First-principles data

Compound, Space group, Case, Functional, Result, experiment
4H-SiC, "P6_3mc, hexagonal", pressurized to 2.5 GPa, GFN1-xTB (tight binding), volume 11.2 Å³ per atom, "SiC (24-layer polytype, R3m) at ambient pressure: volume 10.37 Å³/atom (diffraction)"
trigonal Ga3Al3P5As, "P3m1, trigonal", -, GFN1-xTB (tight binding), shear modulus (Hill average) 36.58 GPa; Young's modulus (Hill average) 92.86 GPa; elastic constant C11 121.2 GPa; elastic constant C12 46.99 GPa; elastic constant C13 31.89 GPa; elastic constant C33 139.8 GPa, -